First-principles data

Cu2ScAlSe4 (I-42m) was studied in r2SCAN, where its mean atomic volume equals 22.8 Å^3/atom.
HgCs₂S₂ (I4/mmm) was studied in BEEF-vdW, where its mean atomic volume equals 45.6 Å^3/atom.
4H-ZnS (ε_[0001] = +0.8%, uniaxial) was studied in WC, where its mean atomic volume equals 19.1 Å^3/atom. In the lab, unstrained ZnS (4-layer polytype, P63mc) shows a volume of 19.81 Å³/atom (diffraction).
Within BEEF-vdW, AgNiMg₂ (Fm3̄m) is found to have a mean atomic volume of 16.7 Å^3/atom.
Within HSE06, stannite CdCu₂SiTe₄ (I4̄2m) (ε_[100] = -1%, uniaxial) is found to have a mean atomic volume of 28.2 Å^3/atom.
Within GAM, AuBa₂As (Fm3̄m) is found to have a mean atomic volume of 34.7 Å^3/atom.
VTa₂B₄ (Immm) was studied in r2SCAN, where its mean atomic volume equals 9.8 Å^3/atom.
Within rVV10, C₄N₆ (Cmce) (at a pressure of 6 GPa) is found to have a mean atomic volume of 10.8 Å^3/atom. Measurements on C4N6 (Cmce) at ambient pressure find a volume of 14.21 Å³/atom (150 K, diffraction).
ordered Ta₀.₂₅Nb₀.₇₅N (Cm) was studied in r2SCAN+rVV10, where its mean atomic volume equals 10.8 Å^3/atom.
Within PBEsol, Sn2GeSi2 (R-3m) (-1.6% biaxial strain in the (0001) plane) is found to have a mean atomic volume of 25.3 Å^3/atom.
Within HSE06, ZnPd₃ (I4/mmm) is found to have a mean atomic volume of 14.7 Å^3/atom.
Within SevenNet-0 (machine-learned potential), GaAg₂Sr (R3̄m) is found to have a mean atomic volume of 25.0 Å^3/atom.
Within r2SCAN+D3(BJ), rock salt ZnO is found to have a mean atomic volume of 9.6 Å^3/atom. In experiments on ZnO (P63mc), the volume is 11.90 Å³/atom (293 K, diffraction).
Within PBEsol, RuFe₅ (C2/m) is found to have a mean atomic volume of 11.5 Å^3/atom.
AlCsSe₃ (Cc) (biaxially strained by +1.6% in the (001) plane) was studied in r2SCAN (remark: doubtful: two programs disagree under PBEsol), where its mean atomic volume equals 34.7 Å^3/atom.
Ge2Si (Imm2) was studied in GFN1-xTB (tight binding), where its mean atomic volume equals 23.5 Å^3/atom.
Within PBEsol, Hf2Zr2As (P-3m1) is found to have a mean atomic volume of 21.4 Å^3/atom.
Within PBEsol, YIn₂Si₂ (I4/mmm) is found to have a mean atomic volume of 22.0 Å^3/atom.
Al₃PAs₂ (Imm2) (biaxially strained by -1.5% in the (001) plane) was studied in PET-OMat-S (machine-learned potential), where its mean atomic volume equals 22.2 Å^3/atom.
Within SevenNet-0 (machine-learned potential), RhCaO₆Br (P312) is found to have a mean atomic volume of 13.3 Å^3/atom.
Within r2SCAN-L, WTa2Al (P42/mmc) is found to have a mean atomic volume of 16.7 Å^3/atom.
Within PBEsol, Ge₂Pb₇C (R3m) is found to have a mean atomic volume of 32.4 Å^3/atom.
Within rigid-ion Morse (force field), 2H-AlCuO₂ (at a pressure of 12 GPa) is found to have a mean atomic volume of 9.3 Å^3/atom. Experimentally, AlCuO2 (P63/mmc) at ambient pressure has a volume of 9.99 Å³/atom (diffraction).
Within SCAN+rVV10, Mo₃AsP₂ (P6̄2c) is found to have a mean atomic volume of 14.8 Å^3/atom.